1. barium tantalum oxide BaTa2O6 [P-31m]: r²SCAN ρ 7.02 g/cc, energy above the lowest-energy combination of other phases 17 meV per atom, energy of cohesion 7.15 eV per atom [measured: BaTa2O6 (hexagonal, P6/mmm): density = 7.65 g/cm³ (experimental density)]
2. La5Ge3C [P63/mcm]: r²SCAN net spin moment 0.00 μ_B/atom
3. intermetallic Fe2CoPb [Cmcm]: r²SCAN average surface energy of the equilibrium crystal shape 1.00 J/m2, flatness of the Wulff construction 1, elongation ratio of the Wulff shape 1.57, ECS sphericity 0.90, E_form (5 nm NP) 0.380 eV per atom
4. Au2SiS3 [C222]: HSE calculated band-gap energy 2.54 eV
5. Mo2C [Pnnm]: r²SCAN ρ 9.11 g/cc, energy above the lowest-energy combination of other phases -26 meV per atom, energy of cohesion 6.42 eV per atom, D(EF) 0.56 per eV per atom [measured: Mo2C (hexagonal (L'3), P63/mmc): density = 9.2 g/cm³ (X-ray density); Mo2C (β, hexagonal, P63/mmc): cohesive energy = 7.18 eV per atom (atomization energy from thermochemical data at 298 K)]
6. rubidium calcium oxide Rb2CaO2 [Ibam]: r²SCAN net spin moment 0.00 μ_B/atom
7. Cs8HO3 [R-3m]: r2SCAN+rVV10 mean atomic volume 45.1 Å^3/atom
8. Ca2Mg2ZrSi3O12 [I41/acd], ion: Mn2+, site: Mg: a hybrid's calculation of manganese's light (HSE06 ΔSCF on r2SCAN+U's structure, scaled to measurement) photon energy of Mn(II) emission 1.64 eV
9. In19P15Te6 [P31m]: r2SCAN+rVV10 E_f -0.33 eV per atom
10. Li2BeGeSe4 [I-4]: HSE calculated band-gap energy 2.84 eV
11. tantalum copper phosphide TaCu7P4 [P-43m]: r²SCAN ion-clamped dielectric constant (r²SCAN) 22.16
12. palladium selenide PdSe [P42/m], (121) slab: r²SCAN ionization energy 5.58 eV
13. Sc3O4F [C2/m]: r²SCAN B0 138 GPa
14. Al7As5S3(310) surface [Pmc21]: r2SCAN+rVV10 surface energy per unit area 0.78 J/m2
15. intermetallic Nb6IrSn [Pm-3]: r²SCAN net spin moment 0.00 μ_B/atom
16. lutetium indium oxide LuIn3O6 [R32]: r²SCAN ρ 7.88 g/cc, energy above the lowest-energy combination of other phases 32 meV per atom, energy of cohesion 5.18 eV per atom
17. Tl2Mg10Cd4InAlSe16 [Pm]: r²SCAN (remark: with spin-orbit coupling) energy above the lowest-energy combination of other phases 42 meV per atom
18. Zr3AlGe2Si3 [Cmcm], (110) surface: r²SCAN work function Φ 4.11 eV
19. VSiO3 [R-3]: r2SCAN+U ρ 4.61 g/cc, energy above the lowest-energy combination of other phases 110 meV per atom
20. Li5Ag3Sn4O12 [C2/m]: r2SCAN+rVV10 ρ 6.14 g/cc, energy above the lowest-energy combination of other phases 2 meV per atom, energy of cohesion 4.47 eV per atom
21. B33 HfPt: r²SCAN energy above the lowest-energy combination of other phases -139 meV per atom, D(EF) 0.40 per eV per atom
22. lithium titanium antimonide LiTi5Sb3 [P63/mcm]: r²SCAN ρ 6.30 g/cc, energy above the lowest-energy combination of other phases 105 meV per atom, energy of cohesion 4.10 eV per atom, D(EF) 0.47 per eV per atom
23. NaHoGe2Te4 [P21/m]: HSE (remark: 4f levels left out) calculated band-gap energy 1.20 eV
24. Sr2La2Mg2TaSbO12(21-3) surface [P21]: r²SCAN (remark: may be polar) surface energy per unit area 1.49 J/m2